First-principles data

Ti2N2O (space group Cmc21), (110) surface, 10.3 Å film; PBE; ionization potential (IP) 4.67 eV
(001)-oriented cubic CsO4Cl surface, 16.2 Å film; PBE; ionization potential (IP) 7.01 eV
(010)-oriented In2AlGaP4 surface (space group Cm), 4.0 Å film; PBE0@PBE; ionization potential (IP) 6.40 eV
ZrS2 (space group Pca21), (100) surface, 12.8 Å film; LDA; ionization potential (IP) 4.54 eV; vs experimental value: ZrS2 (P-3m1): ionisation energy = 6.9 eV (single crystal, (001) face, photoemission threshold)